{"formula": "SrMgF₄", "sg": "P2₁, monoclinic", "case": "on the r2SCAN structure", "xc": "PBE0", "calculated energy band gap [eV]": 9.86}
{"formula": "CsYTe3O8", "sg": "R-3", "xc": "DFT (PBE)", "atomic volume [A^3/atom]": 18.2, "measured": "volume 17.48 Å³/atom (298 K, diffraction)"}
{"formula": "rock-salt RbBr", "sg": "Fm-3m", "xc": "r2SCAN0", "lattice constant a [angstrom]": 6.910, "measured": "a = 6.87 Å (NaCl structure)"}
{"formula": "Fe₂B₂O₅", "sg": "P1̄, triclinic", "xc": "vdW-DF-cx", "ΔEf [eV/atom]": -1.76}
{"formula": "cubic perovskite BaZrO₃", "case": "on the r2SCAN structure", "xc": "DD-RSH-CAM with spin-orbit coupling", "calculated lowest direct bandgap [eV]": 6.09, "measured": "smallest direct gap 4.86 eV (cubic perovskite, UV-visible transmittance)"}
{"formula": "YAG (Y₃Al₅O₁₂)", "case": "on the r2SCAN structure", "xc": "r2SCAN0", "calculated energy band gap [eV]": 7.37, "measured": "optical gap 6.5 eV (295 K, absorption onset)"}
{"formula": "Bi₂Mo₂O₉", "sg": "P2₁/c, monoclinic", "xc": "r2SCAN+D3", "remark": "D3 may have made this false; the highest polar mode's", "zone-center TO phonon frequency [cm⁻¹]": 922}
{"formula": "zinc-blende HgSe", "sg": "F4̄3m, cubic", "xc": "r2SCAN+D4", "C33 [GPa]": 60.9, "C44 [GPa]": 20.8, "C66 [GPa]": 20.8, "measured": "C44 22.7 GPa (zinc blende, 292 K, ultrasound)"}
{"formula": "Ca2MgSi2O7", "sg": "P-421m", "xc": "r2SCAN meta-GGA", "bulk elastic modulus [GPa]": 98, "measured": "bulk modulus 99 GPa (powder, synchrotron X-ray diffraction below about 1.7 GPa)"}
{"formula": "c-ZrO₂", "xc": "vdW-DF-cx", "lattice constant a [angstrom]": 5.076, "measured": "a = 5.124 Å (cubic)"}
{"formula": "Cs-I", "xc": "r2SCAN+D4", "bulk elastic modulus [GPa]": 2, "measured": "bulk modulus 1.63 GPa (298 K)"}
{"formula": "rutile OsO₂", "xc": "HSE06 hybrid DFT", "m_spin(Os) [μ_B]": 0.89}
{"formula": "lacunar spinel GaV4Se8", "sg": "F-43m", "xc": "vdW-DF-cx", "atomic volume [A^3/atom]": 19.8, "measured": "volume 20.02 Å³/atom (diffraction)"}
{"formula": "trigonal Te", "xc": "revPBE", "atomic volume [A^3/atom]": 38.3, "measured": "volume 34.00 Å³/atom (diffraction)"}
{"formula": "Cd₄P₂I₃", "sg": "Pbca, orthorhombic", "xc": "DFT (PBEsol)", "ΔEf [eV/atom]": -0.33}
{"formula": "Re₄Si₇", "sg": "Cm, monoclinic", "xc": "HSE06, corrected for spin-orbit coupling", "calculated energy band gap [eV]": 0.30, "measured": "ReSi1.75 (alloy, triclinic, P1): band gap 0.15 eV (298 K, indirect, optical measurements)"}